| compound | symmetry | case | functional | remark | result | measured |
|---|---|---|---|---|---|---|
| ordered W0.5Mo0.5S1.5Te0.5 | - | sheet | r²SCAN+SOC | - | computed smallest direct gap 1.499 eV | - |
| KLiMn3O6 | C2 | at 8 GPa | PBE+U | - | largest spin moment on one atom 3.770 μB | - |
| SiWO4 | Cmmm | on the lattice of SiGeO4 | DFT (PBEsol) | doubtful | density of states within about 0.2 eV of the Fermi level 0.328 states/eV per atom | - |
| Pt3NiGeSi3 | Pm | +1.6% biaxial strain in the (001) plane | DFT (PBE) | - | volume 15.3 Å³/atom | - |
| Ba2LaAg3O7 | Pmmm | on the lattice of Ba2LaCu3O7 | r²SCAN+rVV10 | doubtful | density of states within about 0.4 eV of the Fermi level 0.130 states/eV per atom | - |
| CdTiBi2 | R3m | - | PET-OMAD-S (machine-learned potential) | - | lowest optical phonon at the zone centre (negative if imaginary) 51.75 cm⁻¹ | - |
| ordered In0.75Ga0.25Se | I-42m | on the lattice of In3GaTe4 | DFT (PBEsol) | - | lowest optical phonon at the zone centre (negative if imaginary) -40.20 cm⁻¹ | - |
| In2TeS | P4/mbm | - | PET-MAD-S 1.6 (machine-learned potential) | - | volume 29.5 Å³/atom | - |
| ordered In0.5GaAl0.5S3 | Cm | - | HSE06@PBE | - | computed band gap 1.90 eV | - |
| InAlO3 | R3 | -1.5% biaxial strain in the (0001) plane, other dimensions held | DFT (PBEsol) | doubtful | energy relative to the unstrained cell 7.614 meV/atom | - |
| Li4TiCO6 | C2 | - | DFT (PBEsol) | - | volume 9.9 Å³/atom | - |
| FePtPdNi | R3m | - | EAM (force field) | - | shear modulus (Hill average) 55.91 GPa; Young's modulus (Hill average) 151.8 GPa; elastic constant C11 280.0 GPa; elastic constant C12 147.9 GPa; elastic constant C13 117.3 GPa; elastic constant C33 271.7 GPa | - |
| CaF2 (calcium difluoride) | P4_2/mnm | +3.6% biaxial strain in the (001) plane | DFT (LDA) | - | energy relative to the unstrained cell 11.87 meV/atom; mean in-plane stress, positive in tension 3.869 GPa | - |
| elpasolite dipotassium sodium aluminum hexafluoride | - | -2% biaxial strain in the (111) plane | DFT (PBEsol) | doubtful | hole mass (harmonic mean over directions) 3.513 m_e | - |
| SiTi | Fm-3m | - | DFT (LDA) | - | volume 15.5 Å³/atom | - |
| AgCuAl | C2/m | - | DFT (PBEsol) | - | volume 14.3 Å³/atom | - |
| Ga2AlAs3 | P3m1 | - | PW91 | - | computed band gap 0.72 eV | - |
| Zr2TiGeO8 | Cm | at 15 GPa | DFT (PBEsol) | doubtful | mean electron effective mass 2.09 m_e | - |
| ZrPtS2Te2 | Cm | - | PET-MAD-S 1.6 (machine-learned potential) | without LO-TO splitting | highest zone-center phonon frequency 378 cm-1 | - |
| chalcopyrite AISe | - | -1% biaxial strain in the (001) plane | DFT (LDA) | without LO-TO splitting | highest zone-center phonon frequency 214 cm-1 | unstrained AgInSe2 (I-42d): highest zone-centre phonon = 219 cm⁻¹ (single crystal, polarised far-infrared reflectivity at room temperature) |
| ordered Hf0.25Zr0.5Ti0.25O2 | Amm2 | - | CHGNet 0.3.0 (machine-learned potential) | - | volume 11.3 Å³/atom | - |
| CoPtGeSi | P2_1 | - | DFT (PBE) | - | formation energy -0.29 eV/atom | - |
| ordered MgSe0.25Te0.75 | P3m1 | +1.5% biaxial strain in the (0001) plane | DFT (PBE) | - | static dielectric constant 8.3 | - |
| SiGe7 | Pmm2 | -1% biaxial strain in the (100) plane | GFN1-xTB (tight binding) | - | volume 23.8 Å³/atom | - |